Compound; Space group; System; Functional; Result; lab value
molybdenum cobalt sulfide Mo2CoS4; C2/m, no. 12; under biaxial strain of +1.5% in the (001) plane; MACE-MPA-0 (machine-learned potential); V/N 15.6 A^3/atom; unstrained Mo2CoS4 (C2/m): volume = 15.82 Å³/atom (diffraction)
TaNb2N3; Cmcm; Cmcm order with 33% unlike pairs; MACE-MPA-0 (machine-learned potential); energy per atom referenced to the Amm2 atomic arrangement -7.294 meV per atom; -